PET-MAD-S 1.6 (machine-learned potential) gives trigonal Cd1 Hg2 La3 (space group #164) a shear modulus (Hill average) of 9.96 GPa, a Young's modulus (Hill average) of 28.03 GPa, a highest zone-centre vibration of the computed cell of 100.2 cm⁻¹, an energy of mixing from LaCd and LaHg in the Pm-3m structure of -7.284 meV/atom, a Poisson's ratio (Hill average) of 0.407 and a longitudinal speed of sound in a polycrystal of 2.717 km/s.

PBEsol predicts that wurtzite InN (space group P63mc) has a shear modulus (Hill average) of 53.61 GPa, a Young's modulus (Hill average) of 142.0 GPa, an elastic constant C11 of 213.0 GPa, an elastic constant C12 of 105.7 GPa, an elastic constant C13 of 88.27 GPa and an elastic constant C33 of 220.8 GPa. In the lab, it shows a C12 of 104 GPa (298 K). In the lab, InN (P63mc) shows a C11 of 225 GPa (film, grazing-incidence inelastic x-ray scattering), a C13 of 108 GPa (film, grazing-incidence inelastic x-ray scattering) and a C33 of 265 GPa (film, grazing-incidence inelastic x-ray scattering).

PBEsol gives chalcopyrite AgGaSe₂ a shear modulus (Hill average) of 18.66 GPa, a Young's modulus (Hill average) of 50.77 GPa, an elastic constant C11 of 79.51 GPa, an elastic constant C12 of 53.90 GPa and an elastic constant C13 of 52.39 GPa. In experiments on it, the C11 is 80.1 GPa (inelastic neutron scattering), the C12 is 51.6 GPa (inelastic neutron scattering) and the C13 is 52.6 GPa (inelastic neutron scattering).

PBEsol gives Al3GaN4 (space group P-4m2) a shear modulus (Hill average) of 115.4 GPa, a Young's modulus (Hill average) of 290.0 GPa, an elastic constant C11 of 393.1 GPa, an elastic constant C12 of 48.02 GPa and an elastic constant C13 of 156.4 GPa.

PBEsol predicts that zinc-blende InP has a shear modulus (Hill average) of 32.28 GPa, a Young's modulus (Hill average) of 83.45 GPa, an elastic constant C11 of 94.86 GPa, an elastic constant C12 of 53.16 GPa and an elastic constant C44 of 43.28 GPa. When it is measured, the shear modulus is 34.3 GPa (isotropic average of measured elastic constants), the Young's modulus is 92 GPa (zincblende, single crystal, 300 K, any direction within (111) plane, derived from measured elastic constants, ultrasound velocity), the C11 is 102.2 GPa (zinc-blende, single crystal, 298 K, average of three measurements, ultrasound velocity), the C12 is 57.6 GPa (single crystal, 298 K) and the C44 is 46 GPa (cubic ZnS structure).

r²SCAN predicts that tetragonal B1 La1 N1 V1 (space group #129) (remark: doubtful) has a shear modulus (Hill average) of 74.59 GPa, a Young's modulus (Hill average) of 190.7 GPa, an elastic constant C11 of 216.0 GPa, an elastic constant C12 of 146.1 GPa, an elastic constant C13 of 65.52 GPa and an elastic constant C33 of 305.6 GPa.

PBEsol predicts that rhombohedral Al1 In1 O3 (space group #160) ((0001) in-plane biaxial strain of -1.2%) has a shear modulus (Hill average) of 90.60 GPa, a Young's modulus (Hill average) of 237.5 GPa, an elastic constant C11 of 326.4 GPa, an elastic constant C12 of 178.0 GPa and an elastic constant C13 of 134.7 GPa.

PET-OMAD-S (machine-learned potential) predicts that cubic Be5 Co1 (space group #216) has a shear modulus (Hill average) of 116.3 GPa, a Young's modulus (Hill average) of 275.5 GPa, an elastic constant C11 of 284.8 GPa, an elastic constant C12 of 75.62 GPa, an elastic constant C44 of 124.9 GPa and a Poisson's ratio (Hill average) of 0.184.